First-principles data

crystal, space group, case, functional, remark, result, measured
Se, P3_221, -, GLLB-SC, -, computed lowest direct band-gap energy E_dir 2.065 eV, "Se (β, P21/c): band gap = 1.74 eV"
hcp Ag, P6_3/mmc, "+3% biaxial strain in (0001), no Poisson relaxation", PET-OMat-S (machine-learned potential), without LO-TO splitting, ω_max(Γ) 142 cm⁻¹, -
KFeSSe, Cc, +1.2% biaxial strain in the (001) plane, DFT-PBE, not the ground state, magnetization M 0.67 μ_B/atom, -
LaSnAlTiO6, F-43m, -, DFT-PBEsol, -, computed lowest direct band-gap energy E_dir 2.083 eV, -
Pt6Au5Zn, P-6m2, -, PW91, doubtful: it includes the strain energy of another functional's geometry, ΔEf -0.04 eV atom⁻¹, -
inverse perovskite LiSrH3, Pm-3m, -, DFT (LDA), -, bulk modulus B0 51 GPa, -
Co4GeSi3, P2_1, "+3.6% uniaxial deformation along [010], cell otherwise fixed", GFN1-xTB (tight binding), -, strain energy per atom 11.52 meV per atom; tension-positive uniaxial stress 7.761 GPa, -
Mo5Ge3, I4/mcm, "biaxial ε∥ = -0.8%, (001) plane", PET-MAD-S 1.6 (machine-learned potential), -, atomic volume 14.9 Å^3/atom, -
low quartz (SiO2), -, -, DFT (LDA), doubtful: it includes the strain energy of another functional's geometry, ΔEf -3.15 eV atom⁻¹, "formation enthalpy = -910.7 kJ/mol (alpha quartz, single crystal, 298.15 K)"
ZrSi5N8, I-4, constrained to the GeSi5N8 lattice, DFT-PBEsol, -, mean nearest-neighbour (NN) spacing 1.728 Å; average distance from the Zr site to its 4 nearest neighbors 1.961 Å, -
SnGe3Te4, Cm, -, MS2, -, computed lowest direct band-gap energy E_dir 0.529 eV, -
In3AlP2As2, Cm, -, DFT (LDA), -, average electron effective mass 0.05 m₀, -
Li8PbO6, R-3, uniaxially strained by -1.6% along [0001], DFT-PBE, doubtful, hole effective mass mh* harmonically averaged over directions 2.277 m₀, -
chalcopyrite ZnSnAs2, I-42d, under 1.5 GPa, DFT-PBE, -, lattice parameter along the a axis 5.889 Å; cell length c 11.83 Å; theoretical density 5.406 g/cc; mean nearest-neighbour (NN) spacing 2.515 Å; smallest first-neighbour distance of tin 2.640 Å; maximum first-shell bond length around tin 2.640 Å, "ZnSnAs2 (I-42d) at ambient pressure: a = 5.851, c = 11.703 Å (experimental value quoted from earlier work); ZnSnAs2 (chalcopyrite, I-42d) at ambient pressure: density = 5.53 g/cm³ (pycnometric)"
Cd2ZnS2Se, Imm2, -, DFT-PBE, -, atomic volume 25.0 Å^3/atom, -
MoSSe, P-3m1, -, GFN1-xTB (tight binding), doubtful: it relaxed to a cell whose proportions differ from the given one's by over 8%, atomic volume 19.0 Å^3/atom, -
Mo4SeTe7, Pm, -, SCAN, doubtful, average electron effective mass 0.51 m₀, -
AgBr, -, "freestanding sheet, constrained to the AgI lattice", hybrid DFT (HSE06), -, conduction band minimum below the vacuum level 4.07 eV, -
Hg3ZnSe2TeS, Pm, -, AM05, -, atomic volume 28.3 Å^3/atom, -
Pb3Hf2SnO9, P4mm, -, DFT-PBE, doubtful: it includes the strain energy of another functional's geometry, ΔEf -2.11 eV atom⁻¹, -
Pt3Pd5Ge8, Pm, +1% biaxial strain in the (100) plane, DFT-PBE, -, "density of states N(E) averaged over approximately EF ± 0.4 eV 0.322 states/eV per atom; strain energy per atom 1.576 meV per atom; average in-plane normal stress (+ tensile, − compressive) 1.539 GPa", -
YGaN2, P3m1, -, DFT (LDA), -, G_VRH 39.08 GPa; Hill Young's modulus EH 107.1 GPa; elastic tensor component C11 200.3 GPa; elastic tensor component C12 97.76 GPa; elastic tensor component C13 114.5 GPa, -
Pb3C2Ge, Cmc2_1, under 8 GPa, DFT-PBEsol, -, lattice parameter along the a axis 3.486 Å; lattice constant b 23.55 Å; cell length c 5.767 Å; theoretical density 10.07 g/cc; mean nearest-neighbour (NN) spacing 2.300 Å; smallest first-neighbour distance of carbon 2.201 Å, -
Fe2Ni3, P-3m1, -, EAM (force field), without LO-TO splitting, ω_max(Γ) 414 cm⁻¹, -